DFT results

crystal; space group; case; method; volume [A^3/atom]; experiment
galena (PbS); Fm-3m; -; DFT (r2SCAN); 26.6; volume = 25.98 Å³/atom (200 K, diffraction)
Ru2IrNiSi8; P2/m; -; DFT (r2SCAN); 14.5; -
ordered Ta0.5Nb0.5Co2; P-6m2; +2% isotropic strain within the (0001) plane; PET-OMat-S (machine-learned potential); 13.0; -
TiO2-II; Pbcn; -; PET-OMAD-S (machine-learned potential); 10.1; TiO2 (P42/mnm): volume = 10.39 Å³/atom (300 K, diffraction)
WMoS4; P-6m2; at 4 GPa; GFN1-xTB (tight binding); 16.3; -
natrite (Na2CO3); -; +1.2% isotropic strain within the (001) plane; MACE-MPA-0 (machine-learned potential); 12.4; unstrained Na2CO3 (C2/m): volume = 11.52 Å³/atom (diffraction)
ordered In0.75Al0.25N; Pc; -; MACE-MPA-0 (machine-learned potential); 14.5; -
phenacite-type Ge3N4; -; uniaxial strain ε = -1.6% along [0001]; MACE-MPA-0 (machine-learned potential); 12.6; -
RhPd; P4/mmm; -; DFT (PBEsol); 14.1; -
GdRu3Pt3As4; P-6m2; -; PBE+U; 16.6; -
TaZn2; Fd-3m; uniaxial strain ε = +0.5% along [111]; PET-OMat-S (machine-learned potential); 15.0; -
ordered Mg0.5Zn0.5O; Pmn21; -1% isotropic strain within the (001) plane; rigid-ion Morse (force field); 11.8; -
BaCaRe2H18; P-3m1; +2.4% uniaxial strain along [0001]; PET-OMat-S (machine-learned potential); 9.6; -
TiNbN2; P4/mmm; +1% uniaxial strain along [100]; DFT (PBE); 10.3; -
ordered VSi0.5Ge1.5; Amm2; -; PET-OMat-S (machine-learned potential); 14.4; -
GeSi5C6; P3m1; at 2 GPa; GFN1-xTB (tight binding); 11.3; -
CdZnW2O8; P2; -; MACE-MPA-0 (machine-learned potential); 12.5; -
ordered Ge0.625Si0.375; P3m1; uniaxial strain ε = -0.8% along [11-20]; Tersoff (force field); 21.5; -
ordered PdGe0.5Si0.5; P21/m; -; optB86b-vdW; 15.7; -
HfN; F-43m; -; DFT (r2SCAN); 14.5; HfN (Fm-3m): volume = 11.53 Å³/atom (diffraction)
ordered Zr0.5Ti0.5Ge; Pmmn; -; DFT (PBE); 17.9; -
RbPdIn; F-43m; under 1.5 GPa; DFT (PBEsol); 28.5; -
CaMn2SbBi; P3m1; -0.8% uniaxial strain along [11-20]; DFT (LDA); 23.3; -
FeCo2Ni4Cu; Pmm2; -; EAM (force field); 11.2; -
Ag3AlO3; R32; -; DFT (r2SCAN); 14.9; -
ordered In0.5Ga0.5N; R3m; uniaxial strain ε = -1% along [0001]; GFN1-xTB (tight binding); 14.9; -
TiMo2B6; R-3m; -; DFT (PBE); 8.7; -
YAl4N5; R-3m; +1% isotropic strain within the (10-10) plane; PET-MAD-S 1.6+D3(BJ) (machine-learned potential); 9.5; -
ordered Cd0.5Zn0.5O; P3m1; -; PET-OMat-S (machine-learned potential); 14.6; -
BiSb3Te6; R3m; -; CHGNet 0.3.0+D3(BJ) (machine-learned potential); 32.0; -
MgS; P63mc; -; DFT (PBE); 23.1; MgS (Fm-3m): volume = 17.61 Å³/atom (diffraction)
quartz (SiO2); P3121; -2% isotropic strain within the (0001) plane; non-SCC DFTB (tight binding); 11.8; unstrained SiO2 (P3221): volume = 12.55 Å³/atom (diffraction)